Computed values

crystal & space group & system & theory & remark & calculated band gap [eV] & observed \\
\hline
tetragonal CdZn$_3$O$_4$ & I-42m & (100) surface plane, film thickness 9.4 Å & hybrid DFT (HSE06) & - & 1.41 & CdZn3O4 (alloy, P63mc): band gap = 2.46 eV (film, near-band-edge luminescence) \\
Cu2GaAsSe4 & I-42m & (100) surface, 5.7 Å film & DFT (PBEsol) & - & 0.21 & - \\
monoclinic La$_3$Pd$_2$Sn$_4$ & C2/m & (010) surface plane, film thickness 4.7 Å & r²SCAN+SOC & - & 0.00 & - \\
monoclinic Ag$_2$HgSnSTe$_3$ & Cm & - & DFT (PBEsol) & - & 0.00 & - \\
orthorhombic PdNiTe & Pnma & (010) surface plane, film thickness 5.6 Å & hybrid DFT (HSE06) & - & 0.00 & - \\
tetragonal Au$_3$InSb$_2$ & I4/mmm & (110) surface plane, film thickness 5.6 Å & DFT (PBEsol) & - & 0.00 & - \\
monoclinic YGa$_4$ScN$_6$ & C2/m & - & AM05 & - & 1.31 & - \\
beta′-TiNi$_2$Al & - & (110) surface plane, film thickness 6.2 Å & WC & - & 0.00 & bulk TiNi2Al (Heusler, Fm-3m): band gap = 0 eV (a metal, no gap) \\
Ti$_3$RhPt$_2$ & - & (110) slab, thickness ≈ 8 Å, indexed as {110} in the underlying tetragonal cell & DFT (r2SCAN) & - & 0.00 & - \\
orthorhombic CaSrZnBi$_2$ & Cmc2$_1$ & - & hybrid DFT (HSE06) & - & 0.28 & - \\
tetragonal CsPb$_2$F$_5$ & I4/mmm & (100) surface plane, film thickness 4.7 Å & hybrid DFT (HSE06) & doubtful: the cells may differ in a second way, such as a distortion that only some of them made, so their differences needn't come from the stated change & 5.80 & - \\
orthorhombic Bi$_3$SbS$_6$ & Cmc2$_1$ & (100) surface plane, film thickness 10.9 Å & DFT (r2SCAN) & doubtful: the cells may differ in a second way, such as a distortion that only some of them made, so their differences needn't come from the stated change & 1.92 & - \\
Nb5Cr & Cmmm & (010) surface, 20.0 Å film & r²SCAN+rVV10 & - & 0.00 & - \\
trigonal TiNi$_3$Zn$_2$ & P-3m1 & (10-10) surface plane, film thickness 7.1 Å & DFT (LDA) & - & 0.00 & - \\
monoclinic Ga$_2$Al$_3$Sb$_2$P$_3$ & Cm & - & PBEsol+D3(BJ) & - & 0.62 & - \\
orthorhombic Al$_3$PAs$_2$ & Cmc2$_1$ & - & HSE12 & - & 2.72 & - \\
vacancy-ordered double perovskite Cs2TeCl6 & Fm-3m & - & PBE0@PBE & - & 4.14 & optical gap = 2.51 eV (powder, optical absorption edge) \\
Ba2AuO4 & I4/mmm & (001) surface, 6.4 Å film & hybrid DFT (HSE06) & - & 0.00 & - \\
orthorhombic Pd$_2$In & Pnma & (001) surface plane, film thickness 12.4 Å & hybrid DFT (HSE06) & - & 0.00 & - \\
Mg$_3$Zr$_4$ & - & (101) slab, ≈9-Å-thick layer, film plane {771} in the underlying cubic frame & hybrid DFT (HSE06) & - & 0.00 & - \\
orthorhombic PtPd$_5$Cu$_6$ & Cmmm & (010) surface plane, film thickness 6.3 Å & DFT (r2SCAN) & - & 0.00 & - \\
cubic YPb$_3$ & Pm-3m & - & hybrid DFT (HSE06) & - & 0.00 & band gap = 0 eV (L1_2, a metal, no gap) \\
cubic CoAsTe & P2$_1$3 & (001) surface plane, film thickness 14.8 Å & DFT (r2SCAN) & - & 0.36 & - \\
In2Ga4P3As3 & P1 & - & PBE0 & - & 1.74 & - \\